formula, space group, system, method, remark, result, observed
B2 FeSi, -, +1.5% biaxial strain parallel to (111), vdW-DF3-opt2, "doubtful: the k-mesh, or the interpolation on it, may be too coarse", "near-Fermi-level density of states (DOS, window half-width ≈ 0.2 eV) 0.343 states/eV per atom; average band velocity magnitude at EF 1.627 10⁵ m/s", -
rhombohedral BaSrCd₂, "R3m, rhombohedral", -, DFT (PBEsol), -, "near-Fermi-level density of states (DOS, window half-width ≈ 0.2 eV) 0.877 states/eV per atom; average band velocity magnitude at EF 3.094 10⁵ m/s; polycrystalline shear modulus in the Voigt-Reuss-Hill approximation 8.50 GPa; E_VRH 21.55 GPa; C11 44.84 GPa; C12 16.05 GPa", -
B4 MgS, -, starting prototype: wurtzite, DFT (PBEsol), -, ε(0) 6.7, "MgS (rock salt, Fm-3m): static permittivity = 11"
rhombohedral CuPdSn₆, "R-3, rhombohedral", using the CuAuSn₆ cell parameters, SevenNet-l3i5 (machine-learned potential), -, C44 7.09 GPa; polycrystalline Poisson's ratio ν (Hill average) 0.434; longitudinal sound speed in the polycrystalline material 2.758 km s⁻¹; polycrystalline shear wave velocity 0.940 km s⁻¹; elastic-constant Debye temperature TD 108.4 K, -
In2Ga5P6Sb, R3m, -, PET-OMat-S (machine-learned potential), -, lowest zone-center optical phonon frequency (negative if imaginary) 24.18 cm⁻¹, -
ScIn3AlN5, Imm2, -, DFT-LDA, doubtful: it includes the strain energy of another functional's geometry, ΔHf -0.98 eV atom⁻¹, -
orthorhombic Nb₁₁Ru, "Immm, orthorhombic", "ε_[010] = +1.5%, uniaxial", r2SCAN meta-GGA, -, lattice parameter along the a axis 4.649 Å; unit-cell edge length b 6.654 Å; c 13.67 Å; calculated density 8.823 g/cm³; avg. NN distance rNN 2.793 Å; d_min(Nb–first shell) 2.773 Å, -
Sr2Au2PAs, P-6m2, -1.2% uniaxial strain along [11-20], DFT (PBEsol), -, ΔE vs. the undeformed cell 1.408 meV atom⁻¹; σ_uniaxial (tensile > 0) -1.586 GPa, -
TiCo6Si5, Cmmm, at 3 GPa, DFT (PBEsol), -, mean atomic volume 10.6 Å3/atom, -
tetragonal BaLa₅Se₈, "I-4, tetragonal", -, HSE06 hybrid DFT, -, mean atomic volume 27.4 Å3/atom, -
triclinic CuClI, "P1, triclinic", "50% unlike-species pairs, P1 ordering", DFT-LDA, -, "near-Fermi-level density of states (DOS, window half-width ≈ 0.4 eV) 0.563 states/eV per atom", -
NaLaIn2I6, R3, "-4.5% uniaxial strain along [0001], other dimensions held", HSE06 hybrid DFT, -, computed direct band gap 3.541 eV; hole effective mass (harmonic mean over directions) 1.373 m_0; ΔE vs. the undeformed cell 4.166 meV atom⁻¹; σ_uniaxial (tensile > 0) -0.652 GPa, -
tetragonal Ca₅Ga₄Ge, "P4/mmm, tetragonal", -, HSE06 hybrid DFT, -, ΔHf -0.41 eV atom⁻¹, -
fluorite TiO₂, -, -, LDA+U, -, mean atomic volume 8.9 Å3/atom, TiO2 (P42/mnm): volume = 10.41 Å³/atom (diffraction)
orthorhombic C₂₆H₁₈N₄Ni, "Cmc2₁, orthorhombic", under an applied pressure of 3 GPa, DFT-LDA, doubtful, hole effective mass (harmonic mean over directions) 2.001 m_0, -
rhombohedral GaSb₂Se, "R3m, rhombohedral", -, HSE06+D3(BJ), -, computed energy gap 0.00 eV, -
La2FeAlSe6, Fm-3m, -, HSE06 hybrid DFT, "doubtful: the run may have ended in a false, metastable or unconverged electronic or spin state", largest single-site spin moment (m_max) 3.572 Bohr magnetons, -
SrMn7O12, Im-3, -3% biaxial strain in the (001) plane, SevenNet-0 (machine-learned potential), -, mean atomic volume 10.5 Å3/atom, -
cubic TaCo₂Al, "Fm-3m, cubic", +1% biaxial strain parallel to (110), MACE-MPA-0 (machine-learned potential), -, mean atomic volume 13.0 Å3/atom, -
tetragonal SrMnGa, "P4/nmm, tetragonal", -, DFT (PBEsol), -, incompressibility 34 GPa, -
triclinic C₂₆H₁₈Se₂, "P-1, triclinic", under an applied pressure of 2 GPa, rVV10, -, lowest zone-center optical phonon frequency (negative if imaginary) 42.42 cm⁻¹, -
cubic KHgBr₃, "Pm-3m, cubic", -, optB88-vdW, -, "near-Fermi-level density of states (DOS, window half-width ≈ 0.2 eV) 0.160 states/eV per atom", -
trigonal Ga₈P₃Sb₅, "P3m1, trigonal", -, BEEF-vdW, -, ΔHf -0.18 eV atom⁻¹, -
tetragonal MgZnGa, "I4mm, tetragonal", -, PET-OMat-S (machine-learned potential), doubtful: it relaxed to a cell whose proportions differ from the given one's by over 8%; without LO-TO splitting, highest Γ-point phonon frequency 264 cm⁻¹, -